First-principles data

[DFT-HSE06] tetragonal BiLaTe in P4/nmm, tetragonal, Se_{Te} defect, substituted fraction x = 1/8 (remark: doubtful: it includes the strain energy of another functional's geometry): substitutional energy = -0.5 eV
[HISS] MgZn3O4 in I4/mmm, (100) surface, 8.5 Å film: calculated Eg^dir = 4.125 eV [experiment: Mg0.25Zn0.75O (alloy, wurtzite, P63mc): band gap 3.8 eV (film, 300 K, optical absorption)]